First-principles data

Task: estimate the DD-r2SCANH with spin-orbit coupling result for Ru3SeS5 in P212121.
Answer: computed band gap 1.17 eV

Q: What does HSE06 give for monoclinic Ba₃Zr₂S₇ in C2/m, no. 12?
A: The computed band gap is 1.79 eV.
Experimentally, Ba3Zr2S7 (P42/mnm) has a band gap of 1.28 eV (single crystal, 295 K, photoluminescence peak).

Q: What does optB86b-vdW give for triclinic AuSb₁₆F₄₇ in P1, no. 1 (no spin)?
A: The volume is 16.3 Å³ per atom.

Q: What does r2SCAN+rVV10 give for HgSCl in C2/m?
A: The net moment is 0.00 μB per atom.

Q: What does r2SCAN give for the (01-12) surface of BaCa2O3 in P-3m1?
A: The ionization potential is 3.72 eV.

Task: estimate the r2SCAN result for monoclinic silver metaphosphate in C2/c, no. 15.
Answer: energy of formation -1.70 eV per atom

Task: estimate the r2SCAN result for β-zirconium monosilicide (010) in Cmcm, no. 63.
Answer: adsorption energy of whole CH4 in r2SCAN -0.24 eV

Task: estimate the r2SCAN result for tetragonal Ti₃WGe₄Sb₂Te₂ in P4mm, no. 99.
Answer: volume 18.8 Å³ per atom

Task: estimate the r2SCAN result for tetragonal TaMo₇Ge₁₆ (103) in I4/mmm, no. 139.
Answer: surface energy 1.68 J/m²

Q: What does r2SCAN+rVV10 give for rhombohedral Ca₃Bi₄Cr₂O₁₉ in R3̄, no. 148?
A: The volume is 16.2 Å³ per atom.

Task: estimate the LDA result for tetragonal Pd₂₉Se₄ in P4mm, no. 99.
Answer: net moment 0.00 μB per atom

Q: What does HSE06 give for monoclinic IrBiSb in P2₁/c, no. 14?
A: The computed band gap is 0.26 eV.

Q: What does HSE06 give for orthorhombic HfB₂O₅ in Pbcn, no. 60?
A: The computed least direct gap is 6.91 eV.

Task: estimate the r2SCAN result for rhombohedral PdAlO₂ in R3̄m, no. 166.
Answer: shear modulus 103 GPa and Young's modulus 265 GPa

Q: What does r2SCAN+rVV10 give for tetragonal RaHgTe₂ in I4/mcm, no. 140?
A: The volume is 34.7 Å³ per atom.

Task: estimate the r2SCAN+rVV10 result for GdAgHg7Cd3Te4Se8 in P1.
Answer: computed band gap 0.22 eV

Task: estimate the r2SCAN+rVV10 result for cubic Cs₂InAlF₆ in Fm3̄m, no. 225.
Answer: shear modulus 17 GPa and Young's modulus 46 GPa

Task: estimate the r2SCAN result for monoclinic Ba₃In₂N₄ in C2/c, no. 15.
Answer: density 6.38 g/cm³, energy above competing phases 224 meV/atom and cohesive energy 3.79 eV/atom

Task: estimate the r2SCAN result for monoclinic LiRu₁₆Zn₂Al in C2/m, no. 12.
Answer: shear modulus 147 GPa and Young's modulus 367 GPa

Q: What does r2SCAN give for rhombohedral Li₂AuSc₂O₄Cl in R3̄m, no. 166?
A: The shear modulus is 36 GPa and the Young's modulus is 96 GPa.

Q: What does the study of adsorption in HSE06 (starting from r2SCAN+rVV10's structures) give for the (11-20) surface of MgAlSbTe in P3m1 (slab: large)?
A: The adsorption energy of H by HSE06 is 0.50 eV.

Task: estimate the r2SCAN result for InAlF4 in Cc.
Answer: net moment 0.00 μB per atom

Task: estimate the r2SCAN result for rhombohedral Ni₄ZnGa₆Ge₂ (123̄2) in R3̄m, no. 166 (no spin).
Answer: surface energy 0.99 J/m²

Task: estimate the HSE06 result for monoclinic LiGdZn₂N₁₆H₃₂Cl₈ in P2/m, no. 10.
Answer: computed band gap 5.12 eV

Task: estimate the r2SCAN result for Li2BaS2 in I4/mmm.
Answer: bulk modulus 47 GPa

Task: estimate the RPBE result for tetragonal Ba₂La₅As₄S₃ in I4/mmm, no. 139 (compare: mixture).
Answer: volume in RPBE 30.90 Å³ per atom and formation energy in RPBE -1.745 eV per atom

Q: What does the study of doping limits (r2SCAN+rVV10, against HSE06's band edges) give for CdSe in P3121?
A: The p-type doping limit above the valence-band top is 0.12 eV.

Task: estimate the r2SCAN result for tetragonal Mg₃Ni₂ in P4₂/mnm, no. 136.
Answer: density 4.01 g/cm³, energy above competing phases 76 meV/atom, cohesive energy 2.94 eV/atom and states at Fermi level 0.61 per eV per atom

Q: What does r2SCAN give for orthorhombic Ir₂Zn₂Sb in Pcca, no. 54?
A: The volume is 16.4 Å³ per atom.

Task: estimate the optB86b-vdW result for trigonal In₃O₄F in P3̄, no. 147.
Answer: energy of formation -1.84 eV per atom

Q: What does PBEsol give for orthorhombic niobium disilicide in Ccce, no. 68?
A: The volume is 14.4 Å³ per atom.
As measured, NbSi2 (P6222) has a volume of 14.60 Å³/atom (diffraction).

Task: estimate the r2SCAN result for rhombohedral MnPd₆Pb (0001) in R3̄m, no. 166 (remark: on (0001), next to Pd).
Answer: barrier to splitting adsorbed H2S in r2SCAN 0.14 eV, transition-state energy for splitting H2S in r2SCAN -0.29 eV and energy of H2S's fragments side by side in r2SCAN -1.00 eV